Task: estimate the DFT-PBE result for hexagonal NbSe₂ (P6₃/mmc).
Answer: D(E) averaged from about 0.2 eV below to about 0.2 eV above EF 0.856 states/eV per atom

Task: estimate the DFT (LDA) result for the neutral S vacancy (site 2 of 6) in trigonal WTaS₃Se (P3m1) (36-atom cell, chemical potentials of the pure elements) (remark: doubtful: it includes the strain energy of another functional's geometry).
Answer: formation enthalpy 4.5 eV

Q: What does DFT-HSE06 give for an orthorhombic Hg₂ZnTe₃(010) slab (Imm2) (13.3 Å thick film)?
A: The calculated smallest valence-to-conduction band gap at the same k-point is 1.338 eV.

Q: What does DFT-PBE give for In substituting for Hg in rhombohedral CdHgSeTe (R3m) (1/7 substitution)?
A: The length of lattice vector a is 4.573 Å, the cell parameter along the c axis is 22.34 Å, the mean distance between the dopant and its 4 nearest neighbours is 2.794 Å and the relative change in volume per atom is 1.150 %.

Q: What does PET-OMat-S (machine-learned potential) give for Se substituting for S (site 4 of 6) in PdTiMoS6 (Cm) (1 in 18) (remark: doubtful: it includes the strain energy of another functional's geometry)?
A: The ΔE_sub is 0.1 eV.

Task: estimate the SevenNet-0 (machine-learned potential) result for rhombohedral Ni₃SnPbS₂ (R-3m).
Answer: c44 24.57 GPa, maximum phonon frequency at Γ (simulation cell) 388.8 cm⁻¹, enthalpy of mixing ΔH_mix from the R-3m end members Ni₃Pb₂S₂ and Ni₃Sn₂S₂ -2.881 meV atom⁻¹, Poisson's ratio νH in the Hill approximation 0.333, polycrystalline P-wave velocity 3.275 km s⁻¹ and polycrystalline transverse sound velocity 1.640 km s⁻¹

Q: What does DFT-HSE06 give for orthorhombic CsI₃ (Pnma)?
A: The calculated energy gap is 2.6 eV.
As measured, CsI3 (Pnma) has a band gap of 1.79 eV (single crystal).

Q: What does DFT-PBE give for a neutral O interstitial in LaAgO2 (R-3m) (28-atom cell, from the pure elements)?
A: The formation enthalpy is 0.8 eV.

Task: estimate the DFT-PBEsol result for an orthorhombic CsCNS(100) slab (Pnma) (7.9 Å thick film).
Answer: calculated energy gap 4.2 eV

Task: estimate the r2SCAN+SOC result for a neutral Ga antisite on the Te site (next to 4 Ga and 2 In) in tetragonal InGaTe₂ (P4/mmm) (cell size N_atoms = 32).
Answer: D(E) averaged from about 0.4 eV below to about 0.4 eV above EF 0.353 states/eV per atom

Task: estimate the DFT-PBE result for Sn substituting for Bi in NiAs-type PtBi (P63/mmc) (12.5% Sn).
Answer: D(E) averaged from about 0.4 eV below to about 0.4 eV above EF 0.481 states/eV per atom

Q: What does DFT-PBEsol give for Hg substituting for In (site 2 of 3) in monoclinic In₃Al₂P₄As (Cm) (1/9 substitution)?
A: The length of lattice vector a is 13.46 Å, the length of lattice vector b is 4.030 Å, the cell parameter along the c axis is 9.957 Å, the mean distance between the dopant and its 4 nearest neighbours is 2.544 Å and the relative change in volume per atom is -0.198 %.

Q: What does DFT-PBE give for tetragonal V₃C₂F (P-4m2)?
A: The D(E) averaged from about 0.4 eV below to about 0.4 eV above EF is 0.870 states/eV per atom, the electron spin polarization in an energy window around EF is 14.26 % and the maximum spin magnetic moment on a single atom is 0.654 μB.

Task: estimate the DFT-PBEsol result for orthorhombic HfZr₃S₈ (C222) (remark: doubtful: it includes the strain energy of another functional's geometry).
Answer: enthalpy of formation -1.5 eV/atom

Q: What does optB88-vdW give for triclinic MgZn₃Si₄N₈ (P1) (remark: doubtful: it includes the strain energy of another functional's geometry)?
A: The enthalpy of formation is -1.1 eV/atom.

Task: estimate the HSE06@PBE result for the (110) surface of zinc-blende GaP (F-43m) (5.8 Å film).
Answer: calculated energy gap 1.0 eV
Measurements on bulk GaP (zinc blende, F-43m) find a band gap of 2.26 eV (indirect).